Simulation summary

PET-MAD-S 1.6 (machine-learned potential) run on AlGaNP in Pc finished: volume = 15.2 Å^3/atom
PET-OMat-S (machine-learned potential) run on BC8 tin finished: volume = 32.9 Å^3/atom [experimental value: Sn (I41/amd): volume 27.06 Å³/atom (298 K, diffraction)]
PET-OMat-S (machine-learned potential) run on B₂CoCr₂Mn in Cm, no. 8 finished: volume = 9.0 Å^3/atom
PET-OMAD-S (machine-learned potential) run on BaSrCaMgSi2O8 in P3m1 finished: volume = 12.7 Å^3/atom
GGA-PBEsol run on Zn2SSe in P3m1, +1% biaxial strain in the (0001) plane finished: volume = 21.1 Å^3/atom
RPBE run on AgPd₂Sn₂ in P3m1, no. 156 finished: volume = 20.6 Å^3/atom
MACE-MPA-0 (machine-learned potential) run on OPb₆ in P3̄1c, no. 163, biaxially strained by -1% in the (0001) plane finished: volume = 27.6 Å^3/atom
rigid-ion Morse (force field) run on MgO₃Zn₂ in Cm, no. 8, biaxially strained by -1% in the (010) plane finished: volume = 11.7 Å^3/atom
MACE-MPA-0 (machine-learned potential) run on CuAu-ordered GaAs₀.₅Sb₀.₅, biaxially strained by -2.4% in the (001) plane finished: volume = 26.1 Å^3/atom
GFN1-xTB (tight binding) run on AlB3N4 in Pm, -1% uniaxial strain along [100] finished: volume = 8.0 Å^3/atom
r²SCAN run on HfNb₂O₈Ti in Pm, no. 6, +2.4% strain applied along the [100] axis finished: volume = 11.7 Å^3/atom
GGA-PBE run on AgAl₃ in P6̄m2, no. 187 finished: volume = 16.8 Å^3/atom